{"compound": "tetragonal InTlSe2", "space_group": "I4/mcm", "method": "GGA-PBEsol", "volume [Å³/atom]": 27.0, "measured": "volume 27.77 Å³/atom (diffraction)"}
{"compound": "Al2InGaO6", "space_group": "R3", "method": "GGA-PBEsol", "bulk modulus [GPa]": 206}
{"compound": "FeLa2ScO6", "space_group": "R-3", "method": "r²SCAN+rVV10", "remark": "not the ground state", "hole mass (harmonic mean over directions) [m_e]": 1.095, "largest spin moment on one atom [μB]": 3.925}
{"compound": "(110)-oriented MgO surface", "system": "10.5 Å thick film", "method": "GGA-PBE", "mean distance to the nearest neighbour [Å]": 2.066, "distance between the film's outermost nuclei [Å]": 8.927, "shortest distance between two atoms [Å]": 2.019}
{"compound": "Ni3Pt2Fe3", "space_group": "P-4m2", "system": "Ga at the Fe position (next to 4 Fe, 4 Ni and 4 Pt), 16.7% Ga substitution", "method": "GGA-PBEsol", "density of states within about 0.4 eV of the Fermi level [states/eV per atom]": 0.910, "spin polarisation near the Fermi level [%]": -49.06, "net spin moment of the cell [μB]": 19.45, "largest spin moment on one atom [μB]": 2.874}
{"compound": "(11-20)-oriented VGaC2 surface", "space_group": "P6_3mc", "system": "8.3 Å thick film", "method": "GGA-PBEsol", "mean distance to the nearest neighbour [Å]": 1.893, "distance between the film's outermost nuclei [Å]": 6.838, "shortest distance between two atoms [Å]": 1.805}
{"compound": "Ga5InTe6", "space_group": "Cm", "method": "PBE+D3(BJ)", "theoretical band gap [eV]": 0.71}
{"compound": "PtAu", "space_group": "P4/mmm", "system": "(110) surface, 12.1 Å film", "method": "optB88-vdW", "remark": "doubtful: it includes the strain energy of another functional's geometry", "surface energy [J/m2]": 1.60}